We ran r2SCAN+U on Li4Ni3Ti3Sb2O16 [C2] and found that its bulk modulus B0 is 119 GPa.

We ran DFT-r2SCAN on Mg2BiO4 [Fd-3m] and found that its bulk modulus B0 is 134 GPa.

When Ga2TeSe2 [Cc] is calculated with r2SCAN+rVV10, the bulk modulus B0 is 38 GPa.

We ran DFT-r2SCAN on VSr2Cl6 [P21/c] and found that its bulk modulus B0 is 29 GPa.

When NbWB3 [Cmcm] is calculated with DFT-r2SCAN, the bulk modulus B0 is 323 GPa.

We ran DFT-PBEsol on MoAl4 [Cm] and found that its bulk modulus B0 is 118 GPa.

When Al4CoFe [P4/mmm] is calculated with DFT-r2SCAN, the bulk modulus B0 is 147 GPa.

We ran r2SCAN+rVV10 on SbPO4 [P21/m] and found that its bulk modulus B0 is 46 GPa. Experimentally, it has a bulk modulus of 36 GPa (monoclinic layered, 300 K, high-pressure powder XRD).

When NbCsN2 [Fd-3m] is calculated with DFT-r2SCAN, the bulk modulus B0 is 104 GPa.

We ran r2SCAN+rVV10 on CaY2Te3 [P-3m1] and found that its bulk modulus B0 is 57 GPa.

We ran DFT-PBEsol on In3PtBa2 [Cm] and found that its bulk modulus B0 is 39 GPa.

When Nd2O3 [P-3m1] is calculated with r2SCAN+rVV10, the bulk modulus B0 is 139 GPa. As measured, it has a bulk modulus of 142 GPa (XRD under pressure).